Computed values

- CsK4BaMg8Ga8(NO)F48·2H2O (space group P1): HSE06 calculated direct gap E_g^dir 3.36 eV, calculated band gap including spin-orbit coupling 3.36 eV
- Ge3N4 (space group P31c): HSE06 calculated direct gap E_g^dir 3.85 eV
- Fe2GeO5 (space group C2/c): HSE06 calculated direct gap E_g^dir 3.66 eV, calculated band gap including spin-orbit coupling 3.53 eV
- LiRhS2 (space group P-3m1): r2SCANh calculated direct gap E_g^dir 2.03 eV, density 4.62 g/cc, energy above the convex hull of competing phases -23 meV/atom
- Ga4AlAs5 (space group R3m): HSE06 calculated direct gap E_g^dir 1.51 eV [measured: Al0.2Ga0.8As (alloy, F-43m): band gap = 1.76 eV (film, low temperature, -400 mV bias, photocurrent onset)]
- KBiScOsO6 (space group P21): HSE06 calculated direct gap E_g^dir 2.23 eV, density 7.34 g/cc
- Bi2Ge2S5 (space group Pm): r2SCAN+rVV10 calculated direct gap E_g^dir 1.28 eV
- Ti2WO7 (space group P21): r2SCAN+rVV10 calculated direct gap E_g^dir 1.97 eV
- Ba3CaGeN4 (space group Pnna): r2SCAN calculated direct gap E_g^dir 1.63 eV
- CsRb2TlAt4 (space group P4/mmm): HSE06 calculated direct gap E_g^dir 3.14 eV
- PdS2 (space group P2/m), non-spin-polarized: r2SCAN+rVV10 calculated direct gap E_g^dir 1.10 eV
- GaAlO3 (space group R-3): HSE06 calculated direct gap E_g^dir 6.17 eV [measured: GaAlO3 (alloy, R-3c): band gap = 6.45 eV (film, XPS energy-loss onset)]
- ZnGeO2 (space group P1): r2SCAN calculated direct gap E_g^dir 0.06 eV
- WN2 (space group P63/mmc), non-spin-polarized: r2SCAN calculated direct gap E_g^dir 1.81 eV
- TiSn2SiS6 (space group P1), non-spin-polarized: r2SCAN+rVV10 calculated direct gap E_g^dir 1.08 eV
- Cs3CdO2(NO3) (space group P-1): HSE06 calculated direct gap E_g^dir 2.33 eV, calculated band gap including spin-orbit coupling 2.33 eV
- barium monoferrite (BaFe2S4): HSE06 calculated direct gap E_g^dir 2.66 eV
- Nd2TiVO6 (space group P2/c): HSE06 (remark: 4f levels left out) calculated direct gap E_g^dir 1.58 eV
- cristobalite SiO2 (space group P41212): HSE06 calculated direct gap E_g^dir 7.52 eV [measured: SiO2 (P42/mnm): optical gap = 8.75 eV (single crystal, 290 K, optical absorption threshold)]
- MgTe (space group P63/mmc): HSE06 calculated direct gap E_g^dir 1.33 eV, calculated band gap including spin-orbit coupling 1.22 eV [measured: MgTe (F-43m): band gap = 3.6 eV; MgTe (phase not stated): band gap = 3.6 eV]
- BaIn2O4 (space group P63/mmc): r2SCANh calculated direct gap E_g^dir 2.72 eV, density 6.08 g/cc [measured: BaIn2O4 (monoclinic, P21/c): band gap = 2.8 eV (powder, diffuse reflectance)]
- AgSnBr3 (space group R3c): HSE06 calculated direct gap E_g^dir 3.21 eV
- Tl2SrAs2O7 (space group C2): HSE06 calculated direct gap E_g^dir 4.84 eV
- Cd2NiO2(OH)2 (space group R-3m): HSE06 calculated direct gap E_g^dir 2.34 eV
- Zr11P4S24 (space group C2/m): HSE06 calculated direct gap E_g^dir 0.40 eV
- BaMg2P2 (space group P-3m1): HSE06 calculated direct gap E_g^dir 2.50 eV
- MnFeHfN3 (space group C2/m): r2SCAN calculated direct gap E_g^dir 0.41 eV
- Ga3S7 (space group P-1): r2SCAN+rVV10 calculated direct gap E_g^dir 1.95 eV
- λ-Ta2O5 (space group Pbam): r2SCAN+rVV10 calculated direct gap E_g^dir 2.68 eV [measured: Ta2O5 (Amm2): band gap = 4.0 eV (powder, diffuse reflectance)]
- MnScThO5 (space group P-1): r2SCAN+U calculated direct gap E_g^dir 1.86 eV
- MgHBO2 (space group C2): HSE06 calculated direct gap E_g^dir 6.41 eV
- AgScS2 (space group C2): HSE06 calculated direct gap E_g^dir 2.79 eV, calculated band gap including spin-orbit coupling 1.91 eV